Al2MgO4 spinel (space group Fd-3m), -0.8% biaxial strain in the (111) plane | PET-MAD-S 1.6+D3(BJ) (machine-learned potential) | volume: 9.2 Å³/atom [measured: unstrained Al2MgO4 (Fd-3m): volume 9.42 Å³/atom (diffraction)]
Cs3SeO4H (space group P-43m) | DFT-LDA (remark: without LO-TO splitting) | highest zone-center phonon: 828 cm-1
NaCl-type CaSe | OFR2 | volume: 25.3 Å³/atom
Zn2CdMg2Se5 (space group I-4m2) | DFT-LDA | volume: 24.5 Å³/atom
NbHfC2 (space group P-6m2) | GGA-PBEsol | bulk modulus: 221 GPa
Ca4S3Se (space group Pm-3m) | SCAN+rVV10 | volume: 23.8 Å³/atom
NbLu2NaO6 (space group R3) | BLYP | volume: 14.0 Å³/atom
NiCo4Fe (space group P3m1) | SevenNet-l3i5 (machine-learned potential) | volume: 10.6 Å³/atom